At the PBE+D3(BJ) level, a two-dimensional structure of NbWS3Se (Cm, #8) (2L) shows an energy of cleavage of 0.58 J/m². At the HSE06@PBE level, the point defect N_O (site 2 of 6) in Ga4SnSiO10 (Amm2, #38) (N doping level: 3.33%) shows a computed gap between the highest occupied and lowest unoccupied levels of 2.523 eV, a cell spin magnetic moment of 1 μ_B and a maximum atom-resolved spin moment of 0.275 μ_B. According to rev-vdW-DF2, the point defect I_S in bulk Janus 2H-MoSSe (1-in-8 doping, with +1.5% equibiaxial strain parallel to (0001)) has a ΔE_sub of 2.11 eV. According to DFT (r2SCAN), a neutral Al vacancy in MgCu2-type SrAl2 (Fd-3m) (48-atom cell) has an average outward breathing displacement of the defect's nearest neighbours of 0.116 Å and a largest host-atom relaxation distance of 0.136 Å. According to DFT (r2SCAN), Si2N2O (Cmc21, #36) has a computed Eg of 5.61 eV. At the optB88-vdW level, the point defect P_S in CoSbS (P213, #198) (1 out of 16) shows a computed widest band gap in the vicinity of the Fermi level of 0.506 eV and a computed gap between the highest occupied and lowest unoccupied levels of 0.000 eV. In the lab, undoped CoSbS (Pbca) shows a band gap of 0.62 eV (single crystal, 10 K, absorption edge in optical conductivity). According to PBE+D3, ordered Sr1.5Ca1.5Hg2 (Amm2, #38) has a N(E) within ~0.4 eV of EF of 0.837 states/eV per atom. According to DFT (PBEsol), the (11-20) facet of Pt-Ir compound PtIr (R-3m, #166) (d_slab = 5.5 Å) has a surface energy of 2.73 J/m². At the revPBE level, B2 ScCu(110) (d_slab = 4.6 Å) (remark: doubtful: it includes the strain energy of another functional's geometry) shows a surface energy of 1.16 J/m². According to DFT (PBE), the point defect Ge_In in ordered Sc0.75In0.25N (P4/mmm, #123) (1 out of 4) has a computed widest band gap in the vicinity of the Fermi level of 0.402 eV and a computed gap between the highest occupied and lowest unoccupied levels of 0.000 eV. At the PET-OMat-S (machine-learned potential) level, the neutral point defect V_N (site 5 of 8) in ordered Ge0.5Si2.5N4 (Pm, #6) (28-atom cell, chemical potentials of the pure elements) shows a formation energy of 4.96 eV. According to r2SCAN+rVV10, NiAs-type CrSb(10-10) (d_slab = 6.8 Å) (remark: doubtful: it includes the strain energy of another functional's geometry) has a surface energy of 1.15 J/m². At the r2SCAN+D3(BJ) level, a two-dimensional structure of MoPI (P63mc, #186) (1L) shows a ΔHf of 0.11 eV per atom. According to PBE+D3(BJ), the point defect Cl_S (site 1 of 3) in WMoS3Te (P3m1, #156) (1 out of 12) has a cell length a of 3.231 Å, a lattice constant c of 12.52 Å, a ⟨dNN⟩ (dopant site, 3-fold coordination) of 2.534 Å and a relative variation of the volume per atom of 0.398 %. At the DFT (PBEsol) level, the point defect Zn_Sc in fcc Sc (1 out of 27) (remark: doubtful: the k-mesh, or the interpolation on it, may be too coarse) shows a N(E) within ~0.4 eV of EF of 1.754 states/eV per atom. At the HSE03 level, the platinum palladium telluride PtPdTe4 (P21/c, #14) shows a computed Eg of 0.00 eV.